First-principles data

Within SevenNet-0 (machine-learned potential), tetragonal LaInPb (I41md) is found to have an energy of formation of -0.4 eV per atom.
CaCdGeSe3 (P-6) was studied in DFT (r2SCAN), where its volume equals 26 Å³ per atom.
Within DFT-LDA, rhombohedral Cr2AlNbSe6 (R3) (remark: doubtful: it includes the strain energy of another functional's geometry) is found to have an energy of formation of -0.6 eV per atom.
monoclinic CsLiH4SO5 (Cm) (+3% biaxial strain in the (001) plane) was studied in r²SCAN+rVV10, where its mean electron mass equals 0.98 electron masses.
monoclinic IrCoNi2Si4 (Pm) was studied in DFT (PBEsol), where its shortest distance from Si to its first shell of neighbours equals 2.258 Å and its longest distance from Si to its first shell of neighbours equals 2.681 Å.
Within DFT (PBE), monoclinic Y5LuTa2O14 (C2/m) is found to have a hole mass (harmonic mean over directions) of 2.241 m_e.
Within DFT (PBE), trigonal CuGe2TiO5 (P3m1) (remark: doubtful) is found to have a density of states within about 0.2 eV of the Fermi level of 0.209 states/eV per atom.
AgCuPdSn (R3m) (at 12 GPa) was studied in PBEsol+D3(BJ), where its density of states within about 0.2 eV of the Fermi level equals 0.314 states/eV per atom.
Within DFT (PBE), trigonal Fe5Ni (P-3m1) is found to have an energy of formation of 0.1 eV per atom.
monoclinic ZrNbO4 (P21/m) (at 6 GPa) was studied in DFT (r2SCAN), where its lattice constant a equals 6.137 Å, its lattice constant b equals 3.540 Å, its lattice constant c equals 6.268 Å, its density equals 6.451 g/cm³, its mean distance to the nearest neighbour equals 2.040 Å and its mean distance from the Nb site to its 8 nearest neighbours equals 2.169 Å.
Within MACE-MPA-0 (machine-learned potential), trigonal CoFe (P-3m1) (-1.5% biaxial strain in the (10-10) plane) is found to have an energy relative to the unstrained cell of 2.779 meV/atom and a mean in-plane stress, positive in tension of -2.660 GPa.
orthorhombic ordered Ta0.5Nb0.5Ni3 (Pmm2) (+1.5% biaxial strain in the (100) plane, other dimensions held) was studied in WC, where its density of states within about 0.2 eV of the Fermi level equals 0.674 states/eV per atom.
Within HSE06@PBE, orthorhombic AgInClBr (Amm2) (-1.5% uniaxial strain along [100], other dimensions held) is found to have a computed smallest direct gap of 2.649 eV.
Within PET-MAD-S 1.6 (machine-learned potential), monoclinic YAl3N4 (Cm) is found to have an energy of formation of -1.5 eV per atom.
Within DFT (PBEsol), trigonal Pb6SeS2Te3 (P31m) (on the lattice of Hg6SeS2Te3) is found to have a mean distance to the nearest neighbour of 2.861 Å and a mean distance from the Pb site to its 4 nearest neighbours of 2.987 Å.
L10 VIr (+0.75% biaxial strain in the (001) plane) was studied in DFT (PBEsol), where its volume equals 14 Å³ per atom. When unstrained VIr (P4/mmm) is measured, the volume is 14.00 Å³/atom (diffraction).
SnCl4 (P-43m) was studied in rev-vdW-DF2, where its shear modulus (Hill average) equals 4.36 GPa, its Young's modulus (Hill average) equals 10.64 GPa, its elastic constant C11 equals 10.78 GPa, its elastic constant C12 equals 4.07 GPa and its elastic constant C44 equals 5.21 GPa.
Within PBE+D3(BJ), trigonal ordered ScTe0.5Se0.5 (P3m1) (+0.8% biaxial strain in the (0001) plane) is found to have a volume of 24 Å³ per atom.
trigonal ordered HgS0.75Te0.25 (P3m1) was studied in Stillinger-Weber (force field) (remark: without LO-TO splitting), where its top optical phonon equals 341 cm⁻¹.
Within PBE+D3(BJ), trigonal GeSSe (P3m1) (-1% uniaxial strain along [11-20]) is found to have a density of states within about 0.2 eV of the Fermi level of 0.213 states/eV per atom, an energy relative to the unstrained cell of 0.615 meV/atom and a uniaxial stress, positive in tension of -0.999 GPa.
orthorhombic Ba2AuSbS4 (Pmmm) (at 1.5 GPa) was studied in DFT (r2SCAN), where its density of states within about 0.2 eV of the Fermi level equals 0.280 states/eV per atom.
D022 VAl3 was studied in DFT (PBEsol), where its energy of formation equals -0.3 eV per atom. In experiments on VAl3 (I4/mmm), the formation enthalpy is -0.288 eV per atom (at 298 K, by calorimetry).
monoclinic MnBi2SnO6 (Cm) was studied in DFT (r2SCAN), where its computed band gap equals 0.0 eV.
Within DFT (PBEsol), cubic CaCo2O4 (Fd-3m) is found to have a computed smallest direct gap of 1.004 eV.